DFT results

CsRbAs₂F₈ [C2] was studied in r2SCAN meta-GGA, where its volume equals 20 Å³ per atom. MoO₃ [P6₃] (+2.4% biaxial strain in (10-10), no Poisson relaxation) was studied in r2SCAN meta-GGA, where its lowest optical phonon at the zone centre (negative if imaginary) equals 138.3 cm⁻¹, its mean electronic relative permittivity equals 5.287 and its long-wavelength refractive index (mean over directions) equals 2.299. In experiments on unstrained MoO3 (Pnma), the electronic permittivity is 5.31 and the refractive index is 2.3. BeCdZn₂Te₄ [Cm] was studied in HSE06 hybrid DFT, where its energy of formation equals -0.5 eV per atom. Nb₂SiC [P6₃/mmc] was studied in HSE06 hybrid DFT, where its calculated band gap equals 0.0 eV. AgTlI₂ [I4/mcm] (at a pressure of 3 GPa) was studied in DFT (PBEsol), where its volume equals 29 Å³ per atom. Experiment gives AgTlI2 (I4/mcm) at ambient pressure a volume of 33.30 Å³/atom (diffraction). Within GAM, SrCO₃ [R3m] is found to have an energy of formation of -2.1 eV per atom. In experiments on SrCO3 (Pnma), the formation enthalpy is -1220.1 kJ/mol (298 K). PSeCl [P3m1] was studied in DFT-LDA, where its mean electron mass equals 0.29 electron masses. Ti₂TaCu₆ [P6/mmm] was studied in PET-MAD-S 1.6 (machine-learned potential), where its elastic constant C44 equals 23.48 GPa, its Poisson's ratio (Hill average) equals 0.347, its longitudinal speed of sound in a polycrystal equals 4.676 km/s, its transverse speed of sound in a polycrystal equals 2.261 km/s and its elastic Debye temperature equals 319.6 K. Within r2SCAN meta-GGA, Co₄Zn [I4/m] (at a pressure of 4 GPa) is found to have a lowest optical phonon at the zone centre (negative if imaginary) of 195.7 cm⁻¹. Within DFT (PBEsol), CuRhO₂ [C2/m] is found to have a calculated band gap of 0.7 eV. Experiment gives CuRhO2 (R-3m) an optical gap of 1.9 eV (roughly, at an unstated temperature, by diffuse reflectance, on a powder). IrRu [Pm-3m] was studied in r2SCAN meta-GGA, where its energy of formation equals 0.5 eV per atom. RbKCaH₄ [I4mm] (+3.6% shear, axes [001] and [100]) was studied in PBEsol+D3(BJ), where its energy relative to the unstrained cell equals 0.850 meV/atom and its shear stress equals 0.402 GPa. Within WC, Hf2N2S [P-3m1] (+1.5% uniaxial strain along [0001]) is found to have a calculated smallest direct gap of 1.938 eV. Within HSEsol, CrPdFe2Ni2 [Imm2] (remark: not the ground state) is found to have a density of states within about 0.4 eV of the Fermi level of 0.307 states/eV per atom, a spin polarisation near the Fermi level of -7.79 % and a largest spin moment on one atom of 3.700 μB. Within r2SCAN meta-GGA, HfFeGa5 [P4/mmm] (-2.4% uniaxial strain along [100]) is found to have a volume of 16 Å³ per atom. MoCo5 [P-62m] was studied in EAM (force field), where its lowest optical phonon at the zone centre (negative if imaginary) equals 115.5 cm⁻¹. CoRh₂Ir [I-4m2] was studied in AM05, where its density of states within about 0.2 eV of the Fermi level equals 1.311 states/eV per atom, its mean Fermi velocity equals 3.543 10⁵ m/s, its spin polarisation near the Fermi level equals -14.73 % and its largest spin moment on one atom equals 1.631 μB. KRbLaYS₄ [P2/m] was studied in HSE06 hybrid DFT, where its volume equals 28 Å³ per atom. Within PBE0, SrCa₂P₂ [P-3m1] is found to have a highest zone-centre vibration of the computed cell of 273.2 cm⁻¹. Within HSE06 hybrid DFT, NbW3MoC5 [P3m1] is found to have a calculated band gap of 0.0 eV. PtB [Cmcm] was studied in r2SCAN meta-GGA (remark: without LO-TO splitting), where its top optical phonon equals 725 cm⁻¹. NaK₃ZrSe₄ [P-43m] was studied in HSE06 hybrid DFT, where its calculated band gap equals 2.6 eV. Within r2SCAN meta-GGA, Ba₂SiS₄ [Ama2] is found to have a calculated band gap of 3.5 eV. Gd₃ScC [Pm-3m] (cell parameters taken from Gd₃ScO) was studied in r2SCAN meta-GGA, where its lowest optical phonon at the zone centre (negative if imaginary) equals 58.15 cm⁻¹. Within DFT (PBEsol), MgLu₂GeO₆ [R3] (biaxially strained by +2.4% in the (0001) plane) (remark: without LO-TO splitting) is found to have a top optical phonon of 630 cm⁻¹. Within HSE06 hybrid DFT, Na₂ScInBr₆ [R3] is found to have a calculated smallest direct gap of 3.462 eV. Within HISS, NiPt₅Fe₂ [I4/mmm] (biaxially strained by -1.2% in the (001) plane) is found to have a calculated band gap of 0.0 eV. GaAl₃As₃Sb [Cm] was studied in mTASK, where its hole mass (harmonic mean over directions) equals 0.243 m_e. Within optPBE-vdW, V4Fe3Co3Al2 [I4/mmm] is found to have a net moment of 0.4 μB per atom. Fr2MnI2Cl4 [I4/mmm] (+0.5% biaxial strain in the (001) plane) was studied in HSE06 hybrid DFT, where its calculated band gap equals 1.1 eV. LiPbCl3 [Pm] was studied in optB86b-vdW, where its hole mass (harmonic mean over directions) equals 2.373 m_e. MgHfIrTl [F-43m] was studied in DFT (PBEsol), where its bulk modulus equals 144 GPa.